Calculated properties

B1 rubidium chloride by BEEF-vdW => cell volume per atom 38.7 Å³ per atom; vs expt.: volume 35.63 Å³/atom (diffraction)
PbCl2-type ThS2 in Pnma by DFT-PBEsol => cell volume per atom 21.6 Å³ per atom; vs expt.: volume 22.29 Å³/atom (diffraction)
RbPSe6 in Pca21 by HSE06+D3 => cell volume per atom 27.1 Å³ per atom; vs expt.: volume 28.92 Å³/atom (293 K, diffraction)
bismuth manganese trioxide (BiMnO3) in C2/c by r²SCAN+D3 => cell volume per atom 12.0 Å³ per atom
CsLu7S11 in Cmce by SCAN => cell volume per atom 24.9 Å³ per atom; vs expt.: volume 25.13 Å³/atom (293 K, diffraction)
Ga2BaSi2O8 in C2/c by r²SCAN+D3 => cell volume per atom 14.6 Å³ per atom; vs expt.: volume 14.66 Å³/atom (diffraction)
CdTbCsSe3 in Cmcm by optB86b-vdW => cell volume per atom 31.0 Å³ per atom; vs expt.: volume 31.23 Å³/atom (153 K, diffraction)
GaPd2 in Pnma by r²SCANh => cell volume per atom 14.5 Å³ per atom; vs expt.: volume 14.54 Å³/atom (diffraction)
B20 iron monosilicide by MACE-MPA-0 (a learned potential that was trained on PBE), at its own relaxed structure and not DFT's => cell volume per atom 10.7 Å³ per atom
In2Au in Fm-3m by vdW-DF-cx => cell volume per atom 23.6 Å³ per atom; vs expt.: volume 22.91 Å³/atom (diffraction)
monoclinic sodium nickel dioxide by r²SCAN0 => cell volume per atom 9.6 Å³ per atom; vs expt.: volume 9.98 Å³/atom (diffraction)
thallium tetrathiophosphate (Tl3PS4) in Pnma by DFT (r2SCAN) => cell volume per atom 27.7 Å³ per atom; vs expt.: volume 26.53 Å³/atom (diffraction)
1T-titanium(IV) selenide by DFT (r2SCAN) => cell volume per atom 23.1 Å³ per atom; vs expt.: volume 21.60 Å³/atom (diffraction)
1T-platinum disulphide by MACE-MPA-0 (a learned potential that was trained on PBE), at its own relaxed structure and not DFT's => cell volume per atom 20.7 Å³ per atom; vs expt.: volume 18.26 Å³/atom (diffraction)
rock salt tantalum(IV) carbide in Fm-3m by RPBE => cell volume per atom 11.3 Å³ per atom; vs expt.: volume 11.04 Å³/atom (diffraction)
diaspore (aluminum oxide hydroxide) in Pnma by SCAN => cell volume per atom 7.3 Å³ per atom; vs expt.: volume 7.38 Å³/atom (diffraction)
YAu3 in Pmmn by r²SCAN+D4 => cell volume per atom 19.6 Å³ per atom
Ni2ZrSn in Fm-3m by rev-vdW-DF2 => cell volume per atom 15.5 Å³ per atom; vs expt.: volume 15.38 Å³/atom (diffraction)
Cs4GeP4Se12 in Pca21 by DFT (r2SCAN) => cell volume per atom 34.0 Å³ per atom; vs expt.: volume 32.01 Å³/atom (293 K, diffraction)
OsTe2 in Pa-3 by HSE06+D3 => cell volume per atom 21.0 Å³ per atom; vs expt.: volume 21.81 Å³/atom (diffraction)
orthorhombic zinc monoarsenide by hybrid DFT (HSE06) => cell volume per atom 19.7 Å³ per atom; vs expt.: volume 19.46 Å³/atom (100 K, diffraction)
zinc hexathiohypodiphosphate (Zn2P2S6) in C2/m by DFT (r2SCAN) => cell volume per atom 20.8 Å³ per atom
In3Gd in Pm-3m by optB88-vdW => cell volume per atom 25.3 Å³ per atom
gray tin (elemental tin) by optB86b-vdW => cell volume per atom 35.7 Å³ per atom; vs expt.: volume 34.19 Å³/atom (diffraction)